Simulation summary

- ordered Ge0.1875Si0.8125 (Cm), +1.6% (001) biaxial strain: HSE06@PBE calculated energy band gap 0.92 eV
- CrMnO4 (Cmmm), under an applied pressure of 15 GPa: r²SCAN calculated energy band gap 0.00 eV
- WSeTe, two-dimensional structure, both in-plane lattice constants changed by +2.4%: PBEsol+SOC calculated energy band gap 0.74 eV
- Zr2TiPtSi4 (Pm), -1% biaxial strain in the (001) plane: SCAN calculated energy band gap 0.00 eV
- AlCo (P4/nmm): RPBE calculated energy band gap 0.00 eV [observed: AlCo (Pm-3m): band gap 0 eV (metallic, no gap)]
- ordered Sc0.5In0.25Ga0.25N (Pmm2): GW (G0W0@PBE) calculated energy band gap 2.71 eV
- ordered PbTi0.5Hf0.5O3 (P4mm): GGA-PBEsol calculated energy band gap 1.63 eV
- In2AlSb3 (P3m1), on the lattice of Ga2AlSb3: PBEsol+D3(BJ) calculated energy band gap 0.46 eV
- Sn2GeTe3 (P-3m1): HSE calculated energy band gap 0.38 eV
- Cs2RbTaO8 (I-42m), +3% (001) biaxial strain: HSE06@PBE calculated energy band gap 5.87 eV
- hexagonal lithium phosphide: GGA-PBEsol calculated energy band gap 0.59 eV
- Sn2ZrTe4Se2, two-dimensional structure: DFT-LDA calculated energy band gap 0.00 eV
- zinc-blende cadmium selenide (F-43m): HSE06@PBE calculated energy band gap 1.26 eV [observed: band gap 1.7 eV (sphalerite, 300 K, direct)]
- wurtzite gallium(III) phosphide, -0.8% (10-10) biaxial strain: GW (G0W0@PBE) calculated energy band gap 1.96 eV [observed: GaP (wurtzite, P63mc): band gap 2.13 eV (nanostructure, 4 K)]
- ordered Ga0.75Al0.25P0.5As0.5 (Pmm2): GGA-PBE calculated energy band gap 1.09 eV
- CdI2-type palladium ditelluride: revTPSS calculated energy band gap 0.00 eV [observed: band gap 0 eV (a metal, no gap)]